Calculated properties

| crystal | symmetry | case | functional | remark | result | expt. |
|---|---|---|---|---|---|---|
| Ga₆InAlN₈ | No. 8 | - | HSE06 | doubtful: it includes the strain energy of another functional's geometry | ΔE_mix vs. Cm InGa₃N₄ and Cm AlGa₃N₄ 4.865 meV atom⁻¹ | - |
| SnGe₂Si₃N₈ | No. 6 | neutral germanium vacancy (site 2 of 2), 28-atom supercell | r2SCAN | - | calculated max. energy gap near EF 1.376 eV; calculated gap between the highest occupied and lowest unoccupied levels 0.000 eV | - |
| rock-salt cadmium sulfide | - | - | PBEsol | doubtful: the gap is so narrow that the bands may be crossed or inverted | calculated band gap 0.1 eV | CdS (phase not stated): band gap = 2.42 eV (direct, bulk) |
| Al₃Ga₂ScN₆ | No. 8 | neutral nitrogen vacancy (site 2 of 6), 36-atom supercell | LDA | doubtful | net spin magnetisation per cell 0.326 μB; max. atomic spin moment ms 0.039 μB | - |
| ordered Hf₀.₂₅Ti₀.₇₅N | No. 47 | phosphorus incorporated on the nitrogen sublattice (site 2 of 3), 6.25% P substitution | PW91 | - | density of states within about 0.4 eV of the Fermi energy 0.400 states/eV per atom | - |
| SnTi₃ | No. 63 | - | MACE-MPA-0 (machine-learned potential) | - | E_f -0.3 eV per atom | - |
| (110) Al₂YN₃ surface | No. 36 | t_film = 5.0 Å | HSE06@PBE | - | calculated Eg (direct) 2.687 eV | - |
| tin(IV) fluoride | No. 139 | - | LDA | - | calculated max. energy gap near EF 3.227 eV; calculated gap between the highest occupied and lowest unoccupied levels 3.227 eV | - |
| L21 InAu₂Lu | - | gallium incorporated on the indium sublattice, 1 in every 8 substituted | PBE | - | lattice parameter along the a axis 6.914 Å; mean dopant–neighbour distance over the 8 closest atoms 2.926 Å; atomic volume change ΔΩ/Ω0 -0.791 % | - |
| (001) silver surface | No. 225 | t_film = 16.2 Å | SCC-DFTB (tight binding) | - | calculated band gap 0.0 eV | bulk Ag (Fm-3m): band gap = 0 eV (a metal, no gap) |
| rutile iridium oxide | - | - | RPBE | - | density of states within about 0.2 eV of the Fermi energy 0.508 states/eV per atom | - |
| fluorite-type CoSi2 | Fm-3m | (111) surface, 12.3 Å film | AM05 | - | work function Φ 5.0 eV | CoSi2 (Fm-3m): work function = 4.77 eV (photoemission in ultrahigh vacuum) |
| zinc-blende GaAs | F-43m | - | LDA | - | bulk modulus B 74 GPa | bulk modulus = 74.8 GPa |
| A15 PtNb₃ | No. 223 | neutral platinum vacancy, in the niobium-rich limit, using a cell of 32 atoms | LDA | doubtful: it includes the strain energy of another functional's geometry | formation enthalpy 3.3 eV | - |
| La3Sn | Pm-3m | Cd substituting for Sn, 1 in 8 | PBE | - | energy of substitution 1.3 eV | - |
| GaInSe₃ | No. 160 | two-dimensional structure, 1-layer slab | LDA | - | calculated band gap 0.3 eV | - |
| MoCrC2 | P-3m1 | (10-10) surface, 4.9 Å film | PBE+D2 | doubtful | density of states within about 0.2 eV of the Fermi energy 0.866 states/eV per atom | - |
| ZnMgSi₂O₆ | No. 146 | neutral magnesium vacancy, 40-atom supercell, elemental reference states | PBEsol | - | formation enthalpy 8.7 eV | - |
| AlGa₂InSb₄ | No. 25 | germanium incorporated on the antimony sublattice (next to 2 Ga and 2 In), 25% Ge substitution | r2SCAN | - | lattice parameter along the a axis 4.249 Å; length of lattice vector b 4.307 Å; lattice constant c 12.64 Å; mean dopant–neighbour distance over the 4 closest atoms 2.576 Å; atomic volume change ΔΩ/Ω0 -5.225 % | - |
| NiPdGe2 | Pmn21 | (100) surface, 5.3 Å film | optB86b-vdW | - | density of states within about 0.2 eV of the Fermi energy 0.416 states/eV per atom | - |
| (10-11) Cu₂La surface | No. 191 | t_film = 7.9 Å | PBEsol | - | work function Φ 3.3 eV | - |
| HfTiMo2C4 | C2/m | (010) surface, 6.2 Å film | PBE | - | mean NN distance 2.063 Å; film thickness measured between the outermost atomic centers 4.705 Å; minimum atomic pair distance r_min 1.975 Å | - |
| hexagonal rhenium diboride | - | phosphorus incorporated on the boron sublattice, 25% P substitution | r2SCAN | - | density of states within about 0.4 eV of the Fermi energy 0.309 states/eV per atom | - |
| NbN | Fm-3m | - | MACE-MPA-0 (machine-learned potential) | - | highest Gamma-point phonon wavenumber of the calculated cell 376.1 1/cm | - |